According to GGA-PBEsol, Cr2SbCl (R-3m) has a density of electronic states g(E) within roughly 0.2 eV on either side of the Fermi level of 0.340 states/eV per atom, an average band velocity magnitude at EF of 3.364 10⁵ m/s, a spin polarization P close to the Fermi level of 72.55 % and a max. atomic spin moment ms of 3.695 μ_B. At the GGA-PBEsol level, C5 Ta4 Zr1 (No. 166) (under biaxial strain of +3% in the (0001) plane, other dimensions fixed) shows a mean distance to the closest neighbouring atom of 2.274 Å, a shortest center-to-vertex distance in the C coordination polyhedron of 2.260 Å and a largest C–ligand distance in the first coordination shell of 2.348 Å. At the GGA-PBEsol level, Ni3AuCu2Sn2 (Pm) (-1.2% biaxial strain in the (001) plane) shows a largest Cu–ligand distance in the first coordination shell of 2.999 Å and a (001) out-of-plane strain of 2.003 %. At the PET-OMat-S+D3(BJ) (machine-learned potential) level, C5 Ge1 Si4 (No. 119) (uniaxial strain ε = -2.4% along [110]) shows an atomic volume of 10 A^3/atom. At the PBE+D3(BJ) level, Ca2O (R-3m) shows an atomic volume of 21 A^3/atom. At the GGA-PBE level, β-FeB shows a net spin moment of 0.6 Bohr magnetons per atom. Experiment gives it a saturation moment per atom of 0.55 μB (beta-FeB type, 4 K, magnetometry). According to PW91, O6 Pb2 Ti1 Zr1 (No. 107) has a computed direct band gap of 2.662 eV. According to GGA-PBEsol, Cu1 Ir2 (No. 123) has a density of electronic states g(E) within roughly 0.2 eV on either side of the Fermi level of 1.395 states/eV per atom, an isotropic shear modulus μ (Hill approximation) of 70.30 GPa, a VRH-averaged elastic modulus E of 191.2 GPa, a stiffness matrix element C11 of 409.8 GPa, a stiffness matrix element C12 of 136.0 GPa and a stiffness matrix element C13 of 224.2 GPa. According to SevenNet-0 (machine-learned potential), Si2 Sr1 Y2 (No. 99) ([001] axis strained by +2%, remaining dimensions unchanged) (remark: doubtful: it relaxed to a cell whose proportions differ from the given one's by over 8%) has a strain energy of 2.110 meV per atom and a stress along the uniaxial loading direction (positive for tension) of 0.927 GPa. At the GGA-PBEsol level, wurtzite ZnTe (No. 186) ((0001) biaxial strain, ε = +1.5%) (remark: doubtful) shows a mean high-frequency relative permittivity of 8.869 and a static refractive index n(0) averaged over directions of 2.978. Experimentally, unstrained ZnTe (F-43m) has an electronic permittivity of 7.28 (300 K). Experimentally, unstrained ZnTe (cubic, F-43m) has a refractive index of 2.7 (at 10600 nm). At the r²SCANh level, Al4 As3 P1 (No. 25) ((001) biaxial strain, ε = -2.4%) shows a computed direct band gap of 2.289 eV. At the PBE+rVV10L level, InGaS2 (P-6m2) (+1% biaxial strain in the (0001) plane) shows a me* of 0.15 mₑ.